Simulation summary

| Formula | Space group | Case | Functional | Volume per atom [Å³/atom] | measured |
|---|---|---|---|---|---|
| YInAl2N4 | I-4 | - | DFT (LDA) | 12.8 | - |
| Hg2CdSTe2 | Cm | - | DFT (r2SCAN) | 32.0 | - |
| TaMnCoGa | F-43m | - | MACE-MPA-0 (machine-learned potential) | 13.3 | - |
| chalcopyrite MgSiP2 | - | at 0.5 GPa | DFT-PBEsol | 20.6 | MgSiP2 (I-42d) at ambient pressure: volume = 20.65 Å³/atom (diffraction) |
| LaIrSiC | P4/nmm | - | DFT (r2SCAN) | 17.3 | - |
| ZrTiPt | Imma | - | PET-OMAD-S (machine-learned potential) | 17.4 | - |
| SrPdSn2Si | I4mm | - | optB86b-vdW | 23.5 | - |
| Heusler TaNi2Al | - | - | HISS | 12.9 | - |